Formula; Symmetry; Case; Method; Remark; Result; experiment
Cd5S3Se2; R3m; +3% biaxial strain in the (0001) plane, other dimensions held; HSEsol; -; calculated lowest direct bandgap 1.499 eV; -
GaAl3As4; Pm; -; PBEsol+D3(BJ); -; effective mass of electrons 0.10 m₀; -
Co3GeSi2; Cmmm; +2% biaxial strain in the (010) plane, other dimensions held; DFT-PBEsol; doubtful; ΔE vs. the undeformed cell 10.91 meV atom⁻¹; -
Re3B; Cmcm; at 12 GPa; DFT-PBE; -; atomic volume 12.1 Å³ per atom; Re3B (Cmcm) at ambient pressure: volume 12.21 Å³/atom (diffraction)
TiMn2Pd3; P31m; -; DFT-PBE; -; atomic volume 15.1 Å³ per atom; -
GeSi3; Fmm2; -1% uniaxial strain along [001]; DFT-PBEsol; -; "unit-cell parameter a 3.890 Å; b lattice parameter 9.499 Å; unit cell dimension c 9.470 Å; crystal density 2.978 g/cm^3; avg. NN distance r_NN 2.363 Å; distance from germanium to the closest atom in its first coordination shell 2.383 Å"; -
IrRhCo2; Cm; +2% uniaxial strain along [010], other dimensions held; WC; -; net magnetization 0.66 μB/atom; -
NaAuO; Cmme; -; revPBE; -; effective mass of electrons 1.36 m₀; -
PtZnO2; P4/nmm; -1.5% biaxial strain in the (001) plane; HSE06@PBE; -; calculated lowest direct bandgap 2.306 eV; -
WMoSe6; P4mm; -; rSCAN; -; calculated band gap 0.00 eV; -
Al2AsSb; R3m; -0.75% biaxial strain in the (0001) plane; DFT-PBE; -; calculated band gap 0.39 eV; -
RuO4 (ruthenium tetroxide); C2/c; -; r2SCAN+D3(BJ); -; "unit-cell parameter a 9.143 Å; b lattice parameter 4.307 Å; unit cell dimension c 8.270 Å; crystal density 3.767 g/cm^3; avg. NN distance r_NN 1.688 Å; β (conventional cell) 116.7 deg"; density 3.29 g/cm³ (monoclinic, relative density)